DFT results

## cubic AlCoMn₂ in F4̄3m, cubic, -3% biaxial strain in the (110) plane
r2SCAN results
remark: doubtful: the run may have ended in a false, metastable or unconverged electronic or spin state
volume: 12.4 Å³ per atom

## tetragonal ZnRh₂Ir in I4̄m2, tetragonal
HSE06 results
volume: 13.6 Å³ per atom

## tetragonal Au₅ZrP in P4/mmm, tetragonal
WC results
volume: 18.4 Å³ per atom

## orthorhombic CoTeI in Pmmn, orthorhombic, at 2 GPa
r2SCAN+rVV10 results
volume: 24.6 Å³ per atom

## monoclinic Bi₂Ag₂CaBa in C2/m, monoclinic
PBEsol results
volume: 28.5 Å³ per atom

## hexagonal AlGaTi in P6̄m2, hexagonal
PBEsol results
volume: 15.4 Å³ per atom

## trigonal Cd₃MgS₄ in P3m1, trigonal
r2SCAN results
volume: 24.7 Å³ per atom

## rhombohedral InLiNa₂Br₆ in R3, rhombohedral
r2SCAN results
volume: 29.7 Å³ per atom

## MnFe7N2 in I4/mmm
r2SCAN results
remark: not the ground state; doubtful: two programs disagree under PBEsol
volume: 11.1 Å³ per atom

## hexagonal MoCaB₄ in P6/mmm, hexagonal
PBEsol results
volume: 9.8 Å³ per atom

## kesterite-type SnZnCu₂Se₄, -2% uniaxial strain along [001]
PBEsol results
volume: 22.5 Å³ per atom
lab value: unstrained SnZnCu2Se4 (I-42m): volume = 22.93 Å³/atom (diffraction)

## orthorhombic Ca₂SrAs₂P in Amm2, orthorhombic
HISS+SOC results
volume: 27.0 Å³ per atom

## tetragonal Mo₅Ti₂Ta in I4/mmm, tetragonal
r2SCAN results
volume: 15.9 Å³ per atom

## BaCaAg2As2 in P-3m1, -1% biaxial strain in the (11-20) plane
PET-MAD-S 1.6 (machine-learned potential) results
volume: 24.5 Å³ per atom

## orthorhombic MoWGe₂Si₂ in Amm2, orthorhombic
LDA results
volume: 13.8 Å³ per atom

## tetragonal AlGa₂Ba₂Si in P4̄m2, tetragonal
HISS results
volume: 27.8 Å³ per atom